First-principles data

[DFT-r2SCAN] GaZn2Mg6N [No. 123] (remark: doubtful): density of states within about 0.2 eV of the Fermi level = 0.421 states/eV per atom
[MACE-MPA-0 (machine-learned potential)] TaP4 [No. 123]: formation energy = -0.29 eV per atom
[DFT-PBEsol] Nb2ZnCdS7 [No. 5], (001) plane strained biaxially by -1.5%: volume = 22.8 Å³ per atom
[EAM (force field)] Al5CuCo [No. 8], (010) plane strained biaxially by +1%: volume = 15.3 Å³ per atom
[PET-OMAD-S (machine-learned potential)] W3MoO12 [P4], -1% biaxial strain in the (001) plane: energy relative to the unstrained cell = 1.260 meV/atom, mean in-plane stress, positive in tension = -1.550 GPa
[DFT-r2SCAN] Sb2STe2, sheet: lattice constant a = 4.135 Å, lattice constant b = 15.09 Å, mean distance to the nearest neighbour = 2.686 Å, height between the outermost atoms = 7.323 Å, shortest distance from S to its first shell of neighbours = 2.451 Å, longest distance from S to its first shell of neighbours = 2.451 Å
[DFT-r2SCAN] Ta2HfC3 [No. 164]: density of states within about 0.2 eV of the Fermi level = 0.258 states/eV per atom
[DFT-r2SCAN] Cs6O2BrI [No. 123]: hole mass (harmonic mean over directions) = 1.028 m_e
[AM05] CoFeB2 [No. 31] (remark: doubtful: it includes the strain energy of another functional's geometry): formation energy = -0.45 eV per atom
[MACE-MPA-0 (machine-learned potential)] Ge2HfTiO6 [No. 107]: lowest optical phonon at the zone centre (negative if imaginary) = -155.0 cm⁻¹
[DFT (LDA)] AgMo3S3 [No. 176]: theoretical band gap = 0.00 eV
[PBE+D3] MgGeN2 [No. 156], -0.8% axial strain in the [0001] direction: energy relative to the unstrained cell = 0.683 meV/atom, uniaxial stress, positive in tension = -2.091 GPa
[vdW-DF-C09] ordered MoS1.5Te0.5 [No. 156]: theoretical band gap = 0.25 eV
[PET-OMat-S (machine-learned potential)] NiZnC2O6 [No. 148]: lowest optical phonon at the zone centre (negative if imaginary) = 162.8 cm⁻¹
[DFT-PBEsol] LiCuVO4 [Imma]: lattice constant a = 5.638 Å, lattice constant b = 5.736 Å, lattice constant c = 8.711 Å, density = 4.372 g/cm³, mean distance to the nearest neighbour = 1.806 Å, shortest distance from O to its first shell of neighbours = 1.671 Å; vs experimental value: a = 5.648, b = 5.786, c = 8.694 Å (single crystal, 1.6 K, single-crystal neutron diffraction, on the paper's own axes)
[EAM (force field)] AlCuAg [No. 156]: volume = 15.4 Å³ per atom